Calculated properties

Compound	Symmetry	observed	Method	Volume [Å³ per atom]
PaIr3B	Pm-3m	-	DFT-r2SCAN	15.4
Rb$_{9}$Ni$_{8}$O$_{17}$	Cm, #8	-	r2SCAN+U	20.1
Ni2SbTe3	P21	-	r2SCAN+rVV10	21.2
Sr$_{2}$FeWO$_{6}$	I4, #79	Sr2FeWO6 (P21/c): volume = 12.57 Å³/atom (diffraction)	r2SCAN+U	12.6
KMnF4	P21/c	-	DFT-PBE	15.5
K$_{5}$Co$_{2}$Fe$_{3}$O$_{10}$	P4, #75	-	r2SCAN+U	14.7
MgMn3CoNi3	P4mm	-	DFT-r2SCAN	12.5
CsAu2As	I41/amd	-	DFT-r2SCAN	35.5
YAg2BiSe4	R-3m	-	r2SCAN+rVV10	24.0
Tl$_{3}$SbS$_{3}$	R3m, #160	-	r2SCAN+rVV10	27.6
PrMg$_{5}$Pt$_{3}$	Amm2, #38	-	DFT-r2SCAN	19.9
NaCuF6	R-3	-	DFT-r2SCAN	12.5
Gd$_{4}$N$_{3}$H$_{2}$F	R3m, #160	-	DFT-r2SCAN	13.5
chalcopyrite AgGaSe2	I-42d	volume = 24.42 Å³/atom (diffraction)	DFT-r2SCAN	24.9
SnTaOF$_{5}$	P-1, #2	-	r2SCAN+rVV10	14.4
NaSbO$_{3}$	Cmcm, #63	NaSbO3 (R-3): volume = 12.92 Å³/atom (diffraction)	DFT-r2SCAN	11.8
PrBi$_{2}$O$_{4}$I	P4/mmm, #123	volume = 18.94 Å³/atom (diffraction)	r2SCAN+rVV10	19.1
Th3NbInSn4	Cmcm	-	DFT-r2SCAN	26.7
Li$_{3}$TaO$_{4}$	Pmn2$_{1}$, #31	Li3TaO4 (C2/c): volume = 9.43 Å³/atom (293 K, diffraction)	DFT-PBE	11.6
Gd3PdAl5	P-62m	-	DFT-r2SCAN	21.0
Lu$_{2}$CoRhO$_{6}$	P2$_{1}$/c, #14	-	DFT-HSE06	10.5
TiZr$_2$I$_6$	P$\bar{3}$m1	-	r2SCAN+rVV10	31.2
Rb$_{2}$NiF$_{4}$	I4/mmm, #139	-	r2SCAN+U	16.4
Ti$_{2}$AuZn	I4/mmm, #139	-	DFT-r2SCAN	16.1